Within r²SCAN, calcite-type MgCO<sub>3</sub> is found to have a bulk elastic modulus of 117 GPa. In experiments on MgCO3 (R-3c), the bulk modulus is 114.7 GPa (Brillouin scattering).